Calculated properties

## CdHgS$_2$ [P$\bar{4}$m2, no. 115], [110]–[001] shear strain: +6.75%
HSE06@PBE results
computed minimum direct band gap: 1.044 eV

## Sn$_3$Ge$_2$SiN$_8$ [Pm, no. 6], (001) in-plane biaxial strain of +2%, no out-of-plane cell relaxation
PBEsol results
strain-induced change in total energy: 11.24 meV/atom
average in-plane stress (σ$_{xx}$ + σ$_{yy}$)/2 (tensile > 0): 6.415 GPa

## GaInBi$_2$ [P3m1, no. 156]
PBE results
volume per atom: 36.7 Å³ per atom

## Ga$_5$Al$_3$Se$_8$ [P3m1, no. 156], (0001) in-plane biaxial strain of +2%, no out-of-plane cell relaxation
r²SCAN+D3(BJ) results
electron band mass: 0.55 m₀

## cubic RbPbI$_3$, using the CsPbI$_3$ cell parameters
PBE results
electron band mass: 0.18 m₀

## Gd2La2Ni3O10 [I4/mmm]
PBE+U results
enthalpy of formation: -2.62 eV/atom

## Hf$_3$Zr$_2$N$_5$ [C2/m, no. 12], -3% uniaxial deformation along [100]
AM05 results
computed band gap E$_g$: 0.00 eV

## NbNiSi [F$\bar{4}$3m, no. 216]
PBE results
density of electronic states g(E) within roughly 0.2 eV on either side of the Fermi level: 0.921 states/eV per atom
average v$_F$: 3.160 10⁵ m/s

## defect chalcopyrite CdGa2Se4 [I-4]
r²SCAN results
remark: without LO-TO splitting
top zone-centre optical mode: 252 cm-1
experiment: highest zone-centre phonon = 257 cm⁻¹ (single crystal, room-temperature Raman)

## MnFe$_2$Ge [Fm$\bar{3}$m, no. 225]
SevenNet-0 (machine-learned potential) results
remark: not the ground state
volume per atom: 11.6 Å³ per atom

## TiNiZn$_2$ [Fm$\bar{3}$m, no. 225]
PW91 results
density of electronic states g(E) within roughly 0.2 eV on either side of the Fermi level: 0.507 states/eV per atom
average v$_F$: 2.888 10⁵ m/s

## Sn4GeSi7 [Cm]
PBEsol results
computed band gap E$_g$: 0.00 eV